Compound & Symmetry & System & Theory & Remark & Result & experiment \\
\hline
RhBaO₆I & P312 & - & DD-r2SCANH & - & calculated minimum direct band gap 4.489 eV & - \\
NbMoRuCo & F-43m & - & DFT-PBEsol & doubtful & magnetic moment per atom 0.13 μB/atom & - \\
Y₈Te₃ & R-3m & - & SevenNet-0 (machine-learned potential) & - & stiffness matrix element C44 16.76 GPa; Poisson's ratio (Voigt–Reuss–Hill average) 0.349; polycrystalline P-wave velocity 3.704 km s⁻¹; polycrystalline transverse sound velocity 1.784 km s⁻¹; Debye temperature from elastic constants 188.2 K & - \\
MgZnLa2In2 & Immm & - & DFT (r2SCAN) & - & ρ_calc 5.974 g/cm³; mean nearest-neighbour (NN) spacing 3.049 Å; length of lattice vector a 4.408 Å; cell parameter along the b axis 4.645 Å; unit cell dimension c 16.21 Å; avg. NN distance at the In site (9 neighbors) 3.169 Å & - \\
MoSTe & P-6m2 & - & rev-vdW-DF2 & - & mean atomic volume 21.3 Å3/atom & - \\
InB₄N₅ & I-4 & - & DFT-PBEsol & - & total (electronic + ionic) dielectric constant 10.0 & - \\
3R-GaAgO₂ & - & uniaxially strained by +0.8% along [0001] & DFT (LDA) & - & mean atomic volume 11.6 Å3/atom & unstrained GaAgO2 (Pna21): volume 13.59 Å³/atom (293 K, diffraction) \\
W₅Se₂ & I4/mmm & - & optB88-vdW & - & mean atomic volume 18.0 Å3/atom & - \\